Computed values

Task: estimate the PET-OMat-S (machine-learned potential) result for tetragonal Mg<sub>2</sub>Pt<sub>9</sub>Ru [P4/mmm, No. 123] (remark: without LO-TO splitting).
Answer: top zone-centre optical mode 280 cm-1

Q: What does r2SCAN give for K2NbBr2I4 [I4/mmm]?
A: The atomic volume is 38.2 Å³/atom.

Q: What does GW (G0W0 from r²SCAN) give for Pb3SrTa2S9 [P-3m1]?
A: The computed lowest direct bandgap is 1.449 eV.

Q: What does r²SCAN+D3(BJ) give for H5NCl2 [Imm2] (+5.4% shear strain between [010] and [001])?
A: The m<sub>e</sub>* is 0.46 mₑ.

Task: estimate the r2SCAN result for rhombohedral GeTeF<sub>6</sub> [R-3, No. 148] (under 10 GPa pressure).
Answer: computed lowest direct bandgap 2.918 eV

Task: estimate the PBEsol+SOC result for orthorhombic VMnCoPt [Pmmm, No. 47] (remark: doubtful).
Answer: D(E) averaged from about 0.2 eV below to about 0.2 eV above E<sub>F</sub> 0.715 states/eV per atom, max. atomic spin moment m<sub>s</sub> 1.998 Bohr magnetons and largest magnitude of the atomic orbital moment μ<sub>L</sub> 0.064 Bohr magnetons

Task: estimate the PBEsol result for tetragonal CaMgSb [I4/mmm, No. 139] (uniaxial [001] strain of -2%).
Answer: D(E) averaged from about 0.2 eV below to about 0.2 eV above E<sub>F</sub> 0.259 states/eV per atom, strain energy 3.261 meV per atom and σ (uniaxial, tension positive) -1.990 GPa

Task: estimate the LDA result for tetragonal BiFeO<sub>3</sub> [P4mm, No. 99] (remark: doubtful: it includes the strain energy of another functional's geometry).
Answer: formation energy from the elements -1.52 eV atom⁻¹

Task: estimate the MACE-MPA-0 (machine-learned potential) result for tetragonal Ca<sub>2</sub>Pd<sub>3</sub>AgSn<sub>4</sub> [P-4m2, No. 115].
Answer: formation energy from the elements -0.58 eV atom⁻¹

Task: estimate the PBEsol result for monoclinic V<sub>2</sub>Ta<sub>2</sub>Mo<sub>3</sub> [C2/m, No. 12].
Answer: D(E) averaged from about 0.2 eV below to about 0.2 eV above E<sub>F</sub> 0.773 states/eV per atom

Q: What does CAM-B3LYP give for trigonal Cd<sub>2</sub>Be<sub>4</sub>Se<sub>3</sub>Te<sub>3</sub> [P3m1, No. 156] ((0001) in-plane biaxial strain of +1.6%)?
A: The computed band gap is 4.06 eV.

Task: estimate the LDA result for orthorhombic ScInTe<sub>3</sub> [Cmc2<sub>1</sub>, No. 36].
Answer: computed lowest direct bandgap 0.514 eV

Q: What does RPA@r²SCAN give for rhombohedral MgNi<sub>2</sub>TaO<sub>6</sub> [R3, No. 146]?
A: The formation energy from the elements is -2.08 eV atom⁻¹.

In experiments on Ba2BiTaO6 (R-3), the band gap is 3.2 eV (film, 40 nm, optical absorption).
Q: What does GLLB-SC give for monoclinic Ba<sub>2</sub>BiTaO<sub>6</sub> [C2/m, No. 12] (uniaxial [010] strain of -3%)?
A: The computed band gap is 4.07 eV.

Q: What does PBEsol give for Mn2Mo2Cr3Ru [Pmmm] (at 6 GPa) (remark: doubtful)?
A: The longest Mn–X distance (X = first-shell neighbor) is 2.945 Å and the relative change in volume ΔV/V<sub>0</sub> is -2.765 %.

Task: estimate the PBEsol result for orthorhombic IrMoO<sub>5</sub> [Amm2, No. 38] (under 6 GPa pressure).
Answer: atomic volume 12.6 Å³/atom